## GeSi2N4 (Cc), uniaxial strain ε = -1% along [001]
HSE06@PBE results
theoretical min. direct gap: 5.105 eV

## L12 Fe3Al, in the ferromagnetic phase
r2SCAN+rVV10 results
average DOS within approximately ±0.4 eV of the Fermi level: 0.429 states/eV per atom
DOS spin polarization near EF: -47.15 %
highest spin moment of any atom: 2.513 μB
experiment: Fe3Al (D03, Fm-3m): ordered moment = 2.14 μB (for Fe, the other Fe site, not Fe1)

## iridium vanadium ruthenium oxide IrV2RuO6 (R3)
PET-OMat-S (machine-learned potential) results
minimum optical phonon frequency ω_min at the Γ point (imaginary modes negative): 172.6 cm^-1

## PbZnSSe (R3m)
PBE results
electron effective mass m*: 0.50 m_0

## ordered W0.5Mo0.5N (P3m1), (0001)-plane biaxial strain: -2.4%
PBE results
(0001) out-of-plane strain: 1.365 %

## intermetallic TiTaRu2 (P2/m)
PBE results
average DOS within approximately ±0.2 eV of the Fermi level: 0.882 states/eV per atom
mean Fermi velocity ⟨vF⟩: 4.711 10⁵ m/s

## tin molybdenum sulfide SnMoS4 (P-6m2)
LDA results
remark: doubtful: the cell is unstable against strain in DFT
elastic tensor component C11: 200.2 GPa
elastic tensor component C12: 61.46 GPa
elastic tensor component C13: 15.37 GPa
elastic tensor component C33: 60.99 GPa
elastic tensor component C44: -26.54 GPa

## ordered Sc0.5In0.5N (Pmn2_1), uniaxially strained by +2.4% along [001], zero transverse strain
PBEsol results
hole conductivity effective mass (directional harmonic mean): 1.044 m_0
elastic strain energy: 4.568 meV per atom
σ_uniaxial (tensile > 0): 4.125 GPa

## Zn3InScO6 (R3m)
PBE results
mean atomic volume: 12.9 Å³ per atom

## intermetallic NiPt (R-3m)
LDA results
average DOS within approximately ±0.2 eV of the Fermi level: 1.643 states/eV per atom
mean Fermi velocity ⟨vF⟩: 3.092 10⁵ m/s
DOS spin polarization near EF: -65.27 %
highest spin moment of any atom: 0.759 μB
experiment: Ni0.5Pt0.5 (alloy, Fm-3m): ordered moment = 0.28 μB (for Ni, magnetic diffuse neutron scattering)

## iridium nickel silicide IrNi7Si8 (Cm)
SCAN results
average DOS within approximately ±0.4 eV of the Fermi level: 0.245 states/eV per atom

## calcium neodymium iron oxide Ca2NdFe3O7 (Pmm2)
PBE+U results
E_form: -2.38 eV atom⁻¹